Calculated properties

crystal, symmetry, system, experiment, method, result
rutile-type tantalum dioxide, -, -, -, GGA-PBEsol, N(E) within ~0.2 eV of E_F 0.394 states/eV per atom
Cr2Mn3Al, P4/mmm, at 10 GPa, -, MVS, N(E) within ~0.2 eV of E_F 0.676 states/eV per atom
Al4MgSr, #191, +1% uniaxial strain along [11-20], -, HISS, N(E) within ~0.2 eV of E_F 0.378 states/eV per atom
Zn3Ni2Rh, #123, -, -, GGA-PBEsol, N(E) within ~0.2 eV of E_F 0.358 states/eV per atom; Hill-averaged shear modulus G_H 65.37 GPa; isotropic Young's modulus in the Voigt–Reuss–Hill (VRH) scheme 175.0 GPa; c11 210.3 GPa; c12 177.1 GPa; c13 151.5 GPa
dimolybdenum nitride, #166, at 8 GPa, -, AM05, N(E) within ~0.2 eV of E_F 0.547 states/eV per atom; average Fermi velocity 4.277 10⁵ m/s
InSrB2O6, #148, -, -, OFR2, N(E) within ~0.2 eV of E_F 0.571 states/eV per atom
Mo2TiSe6, #156, -0.5% biaxial strain in the (0001) plane, -, HSE06+D3(BJ), N(E) within ~0.2 eV of E_F 0.093 states/eV per atom; elastic strain energy 0.702 meV per atom; average in-plane stress (tensile positive) -1.202 GPa
CsCl-type iron monosilicide, -, at 12 GPa, "FeSi (P213) at ambient pressure: shear modulus = 116.5 GPa (ultrasonic interferometry with synchrotron X-rays), Young's modulus = 310 GPa", GGA-PBEsol, N(E) within ~0.2 eV of E_F 0.363 states/eV per atom; average Fermi velocity 2.043 10⁵ m/s; Hill-averaged shear modulus G_H 152.1 GPa; isotropic Young's modulus in the Voigt–Reuss–Hill (VRH) scheme 392.9 GPa; c11 542.6 GPa; c12 200.3 GPa
HfInSb, #129, -, -, WC, N(E) within ~0.2 eV of E_F 0.365 states/eV per atom
GeSi4C, #44, on the lattice of SnSi4C, -, r²SCAN, N(E) within ~0.2 eV of E_F 0.026 states/eV per atom
AlNi6Mo, #123, -, -, r²SCAN, N(E) within ~0.2 eV of E_F 0.756 states/eV per atom
BaAg2InSn, I-4m2, -, -, r2SCAN+SOC, N(E) within ~0.2 eV of E_F 0.504 states/eV per atom